First-principles data

Calculations on KHgScTe3 (Cmcm) with r²SCAN yield a calculated direct band gap of 1.03 eV.
With r2SCAN+rVV10, we obtain for Rb2LuInF6 (R3) a calculated bandgap of 4.36 eV.
Calculations on LaBiPo (P4/nmm) with r2SCAN+rVV10 yield a V/N of 33.7 Å³ per atom.
Calculations on YCuAs2 (P4/nmm) with r2SCAN+rVV10 yield a mass density of 6.79 g cm⁻³, a ΔE vs. competing phases of -41 meV per atom, a cohesive energy (E_coh) of 4.61 eV atom⁻¹ and a DOS at EF of 0.19 per eV per atom.
Calculations on K3BP2 (Immm) with r2SCAN+rVV10 yield a mass density of 1.82 g cm⁻³, a ΔE vs. competing phases of 17 meV per atom and a cohesive energy (E_coh) of 3.22 eV atom⁻¹. Experimentally, K3BP2 (monoclinic) has a density of 1.802 g/cm³ (single crystal, X-ray density).
With GGA-PBEsol, we obtain for ordered Mg0.4Zn0.6Pt (Pmmm) a magnetic moment per atom of 0.00 μ_B/atom.
With r2SCAN+D4, we obtain for PNCl2 (P3121) a Vzz(Cl) of 28.93 10²¹ V/m², an EFG asymmetry parameter η at Cl of 0.06, a ³⁵Cl nuclear quadrupole resonance frequency of 28.59 MHz and a magnitude of the quadrupole coupling constant (QCC) of ³⁵Cl of 57.15 MHz.
Calculations on RbNbOCl4 (C2) with HSE06+D3 yield a calculated direct band gap of 3.82 eV, a mass density of 3.30 g cm⁻³ and a ΔE vs. competing phases of 2 meV per atom.
Calculations on γ-Na2BeF4 (Pnma) with HSE yield a calculated direct band gap of 9.23 eV.
Calculations on SrRh2B2 (I4/mmm) with GGA-PBEsol yield a phonon-limited resistivity along the most conductive direction at 300 K of 18.25 μΩ·cm, a resistivity anisotropy ρ_max/ρ_min of 2.42, a Ziman resistivity ρe-ph at T = 77 K of 2.40 μΩ·cm, a temperature coefficient of resistivity (TCR) due to electron-phonon scattering at 300 K of 0.43 % per K, an electron momentum relaxation time at 300 K (Drude model) of 34.8 fs and a Drude plasma frequency ωp from PBEsol of 2.49 eV.
With r²SCAN, we obtain for KSiBO4 (Pna21) a magnetic moment per atom of 0.00 μ_B/atom.
Calculations on LiCaSi2 (Pnma) with r2SCAN+rVV10 yield a V/N of 19.9 Å³ per atom. In the lab, LiCaSi2 (Pnma) shows a volume of 20.26 Å³/atom (diffraction).
With GGA-PBEsol, we obtain for L12 Pd3Au a logarithmically averaged phonon energy ħω_log of 12.6 meV and an electron–phonon coupling constant times mean square phonon energy of 54 meV².
With a model fitted to full electron-phonon transport (PBEsol, on bands fitted to HSE06's, with spin-orbit coupling), we obtain for chalcopyrite CuBS2 (carriers: electrons) a peak directionally averaged thermoelectric power factor for electrons, predicted by a model fit to full matrix elements of 26 μW/(cm K²).
Calculations on HfBeB (P63/mmc) with linear response in PBEsol yield a λe-ph of 0.40.
With time-dependent LDA, we obtain for chalcopyrite MgSiP2 a main EELS peak energy (TDDFT) of 16.5 eV.
With r²SCAN, we obtain for TaO2F (Cc) a high-frequency dielectric constant of 3.96, a min ω_opt(Γ) of 60 1/cm, a maximum phonon frequency ω_max at Γ (with NAC) of 1070 1/cm and an average polar-mode frequency ⟨ω⟩ of 134 1/cm.
Calculations on ScTaO4 (I41md) (start: r²SCAN) with G₀W₀@r2SCAN yield a minimum direct G0W0 band gap (r2SCAN starting point) of 5.46 eV and a r2SCAN-based G0W0 direct–fundamental gap difference of 0.26 eV.
With r²SCAN, we obtain for KCO2F (P1) a magnetic moment per atom of 0.00 μ_B/atom.
Calculations on Al4Si4C7 (R-3m) with r2SCAN+rVV10 yield a mass density of 3.11 g cm⁻³, a ΔE vs. competing phases of 75 meV per atom and a cohesive energy (E_coh) of 6.08 eV atom⁻¹.
Calculations on Y3InN (Pm-3m) with r²SCAN yield an E_form of -1.18 eV atom⁻¹.
Calculations on CaO (temperature: 300, bands: hse06, carriers: holes, doping: 19) with derived from HSE06 and from r2SCAN's bands fitted to HSE06's (with spin-orbit coupling) yield a calculated band gap with SOC of 5.30 eV. In experiments on it, the band gap is 7.0 eV.
With r2SCAN+rVV10, we obtain for SbF3 (P21/m) a mass density of 4.87 g cm⁻³, a ΔE vs. competing phases of 7 meV per atom and a cohesive energy (E_coh) of 3.87 eV atom⁻¹. In experiments on SbF3 (Ama2), the density is 4.4 g/cm³ (298 K) and the cohesive energy is 352 kcal/mol (298 K).
With GGA-PBEsol, we obtain for Ti4C (R-3m) a bulk resistivity at room temperature of 43.9 μΩ·cm.